DFT results

| compound | symmetry | method | remark | cell volume per atom [Å³ per atom] | experimental value |
|---|---|---|---|---|---|
| GeSSe | P21/c | rev-vdW-DF2 | - | 25.7 | - |
| Sb2SSe2 | R-3m | r2SCAN+D3(BJ) | - | 26.0 | - |
| SrAuZn2Sn | I4mm | r²SCAN | - | 22.6 | - |
| Mn2Fe3Al4 | P-3m1 | PET-OMat-S (machine-learned potential) | - | 12.5 | - |
| Cs4N6BrCl | Cmmm | GGA-PBEsol | - | 26.0 | - |
| Hf2TiPt2NiAl3 | Amm2 | OFR2 | - | 16.0 | - |
| Sn6Si3Ge | Cm | r²SCAN | - | 28.7 | - |
| HgIn2PbCl4 | C2/m | r²SCAN | - | 30.0 | - |
| TaSe2 | C2/m | HSE06+D3(BJ) | - | 20.4 | TaSe2 (P63/mmc): volume 21.58 Å³/atom (diffraction) |
| SrPbCu4O6 | C2/m | DFT-LDA | - | 12.9 | - |
| Hf3Co6B3Si2Ge | Fmm2 | HSE | - | 11.6 | - |
| Ca2AlGa7 | C222 | GGA-PBEsol | - | 19.6 | - |
| AgPd7 | C2/m | GGA-PBEsol | - | 14.8 | - |
| MnAu6Cd2 | C2/m | HSE | not the ground state | 18.0 | - |
| Gd2Co2BC3 | P1 | r²SCAN | doubtful | 12.6 | - |
| Ti2VO6 | Pnnm | HSE | - | 10.7 | - |
| Nb2Pt2Ag3Pd5 | Cm | PET-MAD-S 1.6 (machine-learned potential) | - | 15.9 | - |
| SrCaPtLi | Cm | HSE | - | 30.7 | - |
| Ti2NbPd | P4/mmm | PET-OMat-S (machine-learned potential) | - | 16.6 | - |
| Cd4HgTeSSe3 | Pm | PET-OMAD-S+D3(BJ) (machine-learned potential) | - | 27.7 | - |
| CsCuBr3 | I4/mmm | DFT-LDA | - | 26.5 | CsCuBr3 (C2221): volume 30.98 Å³/atom (diffraction) |
| AgHgS | C2/m | GGA-PBEsol | doubtful: it relaxed to a cell whose proportions differ from the given one's by over 8% | 22.8 | - |
| Zr2Ti3O5 | C2/m | r²SCAN | - | 12.0 | - |
| NiNbO4 | C2/m | r²SCAN | - | 11.9 | - |
| Ca2La2InSnGe4 | P2/m | GGA-PBEsol | - | 24.5 | - |
| LaPt4Ga6 | P-6m2 | GGA-PBEsol | - | 17.0 | - |
| BaLaZr2N5 | P4/mmm | GGA-PBEsol | - | 15.9 | - |
| Ba3SiS3O2 | Cmm2 | SevenNet-0+D3(BJ) (machine-learned potential) | - | 25.3 | - |
| Sc4GaC2Sb | P-6m2 | r²SCAN | - | 17.6 | - |
| Ga3AlN2As2 | Cm | GGA-PBEsol | - | 16.3 | - |
| Y3NiIn5 | P-62m | GGA-PBEsol | - | 22.7 | - |
| LaNi2SbC | Cmcm | r2SCAN+rVV10 | - | 16.7 | - |